Computed values

r²SCAN run on Li2Lu2Cu2P3(0001) (space group No. 166) finished: E_vac − E_F = 1.55 eV
r²SCAN run on Ta2N (space group P-31m), (10-11) surface finished: surface formation energy = 2.94 J m⁻²
the study of doping limits (r2SCAN+rVV10, against HSE06's band edges) run on ThNF (space group No. 166) finished: p-type pinning level E_pin − E_VBM = 0.73 eV, n-type doping limit below the CBM = 0.19 eV
r2SCAN+rVV10 run on CsRh2As2 (space group I4/mmm), (001) surface finished: E_vac − E_F = 1.57 eV
Our DFT code (r2SCAN) run on 10^20.41 cm⁻³ Ga-doped germanium grown at a temperature of 900 °C finished: log10 of the hole concentration in cm⁻³ = 20.41, acceptor energy level = 0.00847 eV
r2SCAN+D4 run on ZnSb2O4 (space group Pbcn) finished: average volume per atom = 15.3 Å3/atom; vs measured: ZnSb2O4 (P42/mbc): volume 15.28 Å³/atom (diffraction)
VASP (PBEsol with hybrid band edges) run on ZnTe grown at 1000 °C with anion share 0.25, incorporating 35% CdTe and 10^17.8 arsenic atoms per cm³ finished: log10 of the hole concentration in cm⁻³ = 17.64, acceptor energy level = 0.0577 eV, log₁₀(compensating charge density/cm⁻³) = 16.03, dopant supersaturation = -0.776 eV
VASP (PBEsol with hybrid band edges) run on gallium-doped 4H-SiC with a doping concentration of 10^17 cm⁻³, grown at 1200 °C and anion share 1 finished: log10 of the hole concentration in cm⁻³ = 14.43, acceptor energy level = 0.454 eV, dopant supersaturation = -0.0796 eV
r²SCAN run on Ti4Ni4Si7(100) (space group No. 139) (remark: on (100), nearest to Si and Ti) finished: r2SCAN dissociative adsorption energy of H2 (adjacent fragments) = -1.43 eV
Our DFT code (PBE, 216 sites) and PyCCE run on diamond NV⁻ colour centre with strain components of (−1.8, −1.8, −1.8)% at a ¹³C concentration of 3.55% finished: Fermi contact interaction for carbon-13 at C1 = 130 MHz, nuclear spin memories per defect = 1.21, effective transverse relaxation time T_2* = 0.421 µs, spin-echo coherence time = 0.267 ms
r²SCAN run on Lu5ScGa10O24 (space group No. 98) finished: net spin moment = 0.00 μ_B/atom
HSE run on LiSrBi (space group Pnma) finished: calculated smallest valence-to-conduction band separation at the same k-point = 1.04 eV